First-principles data

Ge2SeS (space group P4/mmm) by r2SCAN+rVV10 => volume 21 Å^3/atom
intermetallic NiPd (space group P4/mmm, tetragonal), P4/mmm order with 22% unlike pairs by GGA-PBEsol => volume 13 Å^3/atom
PbSrTi2O6 (space group P4/mmm), at 20 GPa by r²SCAN => volume 11 Å^3/atom
tin zinc oxide SnZnO₂ (space group P4mm, tetragonal) by PBE+D3 => volume 17 Å^3/atom
In2AlN3 (space group Cm) by GGA-PBEsol => volume 14 Å^3/atom
Cu₂Li₂NCl (space group Immm, orthorhombic), +1% biaxial strain in the (010) plane by GGA-PBEsol => volume 16 Å^3/atom
In₄C₂Ge (space group R3m, rhombohedral) by rev-vdW-DF2 => volume 21 Å^3/atom
enargite (Cu₃AsS₄) by PET-OMat-S (machine-learned potential) => volume 19 Å^3/atom [expt.: volume = 18.27 Å³/atom (diffraction)]
zirconium vanadium carbide ZrVC₂ (space group C2/m, monoclinic), -0.8% uniaxial strain along [100] by GGA-PBE => volume 11 Å^3/atom
NbHfNO₃ (space group P2₁, monoclinic), -0.5% biaxial strain in the (001) plane by r²SCAN => volume 11 Å^3/atom
Ga₂NP (space group Cm, monoclinic) by PET-MAD-S 1.6 (machine-learned potential) => volume 15 Å^3/atom
carbon dioxide (space group R32, rhombohedral) by GGA-PBE => volume 9 Å^3/atom [expt.: CO2 (Pa-3): volume = 14.82 Å³/atom (150 K, diffraction)]